SevenNet-l3i5 (machine-learned potential) predicts that orthorhombic NbZrO₄ in Pmn2₁ has a minimum optical phonon frequency ω_min at the Γ point (imaginary modes negative) of 81.49 cm⁻¹.

DFT (PBE) predicts that hexagonal ZrMoN₂ in P6̄m2 ((0001) biaxial strain, ε = +1%) has an electronic density of states near the Fermi level (within about 0.2 eV) of 0.564 states/eV per atom and an avg. Fermi velocity vF of 2.770 10⁵ m/s.

rev-vdW-DF2 predicts that trigonal Ge₂SbGaTe₅ in P3m1 ((0001) biaxial strain, ε = -4.5%) (remark: doubtful) has an electronic density of states near the Fermi level (within about 0.2 eV) of 0.391 states/eV per atom.

SevenNet-l3i5 (machine-learned potential) predicts that monoclinic PtIr₃SiGe₃ in Pm has a K0 of 173 GPa.

HSE03 gives rhombohedral Pb₄SnS₄Te in R3m (uniaxial [010] strain of +1.5%) a theoretical smallest direct gap of 0.487 eV.

HSE06+D3(BJ) predicts that Cs3Rb5O4 in R3m has a theoretical smallest direct gap of 1.544 eV.

PBE+D3(BJ) predicts that rhombohedral BiTaC₂ in R3m has a formation energy from the elements of 0.71 eV per atom.

DFT (PBEsol) predicts that a sheet of TiVSnS6 (+2% biaxial strain in its plane) has an electronic density of states near the Fermi level (within about 0.2 eV) of 0.402 states/eV per atom, a spin polarisation in the vicinity of the Fermi level of 59.49 %, a largest local spin magnetic moment μ_spin of 0.697 μ_B, an energy relative to the unstrained structure of 5.885 meV/atom and a mean in-plane 2D stress (positive = tensile) of 1.309 N/m.

EAM (force field) predicts that W2MoCo in Fm-3m (-0.8% uniaxial strain along [111]) has an energy relative to the unstrained structure of 0.981 meV/atom and an applied uniaxial stress (σ > 0 for tension) of -2.636 GPa.

CHGNet 0.3.0 (machine-learned potential) gives tetragonal FePdCo₂ in I4/mmm ((001) biaxial strain, ε = -1.2%) an energy relative to the unstrained structure of 0.081 meV/atom and an average in-plane stress (σxx + σyy)/2 (tensile > 0) of -0.213 GPa.

PET-OMat-S (machine-learned potential) gives monoclinic InGaAlSb₃ in Cc a formation energy from the elements of -0.13 eV per atom.

DFT (PBEsol) predicts that orthorhombic Ga₃P₂As in Imm2 (cell parameters taken from In₃P₂As) has a K0 of 21 GPa.

r2SCAN meta-GGA predicts that orthorhombic Sr₂CoTl₂O₆ in Cmce has a magnetic moment per atom of 0.26 μ_B/atom.

r2SCAN meta-GGA predicts that tetragonal SbTiO₃ in P4mm (remark: not the ground state) has an electronic density of states near the Fermi level (within about 0.4 eV) of 0.280 states/eV per atom and a largest local spin magnetic moment μ_spin of 0.646 μ_B.

DFT (PBEsol) predicts that TiNbNi4 in F-43m has a V/N of 12.3 Å³/atom.

DFT-LDA predicts that tetragonal Ni₉Al₂Ge in P4/mmm has a largest local spin magnetic moment μ_spin of 0.171 μ_B.

r2SCAN meta-GGA predicts that monoclinic Pb₃HfTi₂O₉ in Cm has a formation energy from the elements of -2.61 eV per atom.

optB88-vdW gives monoclinic Fe₃NiB₄ in Pm ((010) in-plane biaxial strain of +2.4%, no out-of-plane cell relaxation) an electronic density of states near the Fermi level (within about 0.2 eV) of 0.619 states/eV per atom, a spin polarisation in the vicinity of the Fermi level of -54.42 % and a largest local spin magnetic moment μ_spin of 1.098 μ_B.

PET-MAD-S 1.6+D3(BJ) (machine-learned potential) predicts that Na2SrSnO4 in P-6m2 (+1.6% uniaxial strain along [0001], other dimensions held) has an energy relative to the unstrained structure of 2.007 meV/atom and an applied uniaxial stress (σ > 0 for tension) of 2.410 GPa.

PBE+U gives monoclinic LiMn₂N₂F₂ in Cm ((001) in-plane biaxial strain of +1%, no out-of-plane cell relaxation) (remark: not the ground state) a largest local spin magnetic moment μ_spin of 4.099 μ_B.

r2SCAN+D3(BJ) predicts that monoclinic TaSn₃Se₈ in P2/m ((010) biaxial strain, ε = +1%) has a unit cell dimension a of 6.250 Å, a b lattice parameter of 3.716 Å, a unit-cell edge length c of 13.56 Å, a ρ_calc of 6.161 g/cm3, a ⟨dNN⟩ of 2.652 Å and a smallest first-neighbour distance of tin of 2.687 Å.

MACE-MPA-0+D3(BJ) (machine-learned potential) gives monoclinic K₂LaScTe₄ in C2/m a V/N of 34.4 Å³/atom.

PET-OMat-S (machine-learned potential) predicts that rhodochrosite (MnCO3) in R-3c (+1% uniaxial strain along [11-20]) has an energy relative to the unstrained structure of 0.516 meV/atom and an applied uniaxial stress (σ > 0 for tension) of 1.514 GPa.

r2SCAN meta-GGA gives NiCu in P-6m2 (remark: doubtful) an avg. Fermi velocity vF of 4.126 10⁵ m/s.

DFT-LDA predicts that defect chalcopyrite CdGa₂Se₄ in I4̄ ((001) biaxial strain, ε = +4.5%) has a conduction-band effective mass of 0.12 m_e. As measured, unstrained CdGa2Se4 (I-4) has an electron mass of 0.14 m_e (single crystal, 13 K, analysis of measured exciton spectra).

r2SCAN meta-GGA predicts that tetragonal Nb₂CN in P4/mmm (under +4.5% shear between [001] and [110]) (remark: doubtful: the differences between the cells may be largely numerical noise or rounding) has an electronic density of states near the Fermi level (within about 0.2 eV) of 0.434 states/eV per atom.

DFT (PBEsol) gives tetragonal Mg₃Zn₂Se₅ in I4/mmm a formation energy from the elements of -0.91 eV per atom.

MACE-MPA-0+D3(BJ) (machine-learned potential) gives trigonal HfSnSSe₃ in P3m1 ((0001) biaxial strain, ε = +2%) an energy relative to the unstrained structure of 7.647 meV/atom and an average in-plane stress (σxx + σyy)/2 (tensile > 0) of 2.382 GPa.

DFT (PBEsol) gives hexagonal Y₂InGaS₆ in P6̄m2 (at 16 GPa) a theoretical smallest direct gap of 0.794 eV.

DFT-LDA predicts that trigonal In₈N₅P₃ in P3m1 has a theoretical Eg of 0.00 eV.

MACE-MPA-0 (machine-learned potential) gives trigonal TaSi₂C₃ in P3m1 ((112̄0) biaxial strain, ε = +1%) a V/N of 12.0 Å³/atom.

DFT (PBE) gives β-SrSi₂ in I4₁/amd a V/N of 23.0 Å³/atom. When it is measured, the volume is 22.63 Å³/atom (diffraction).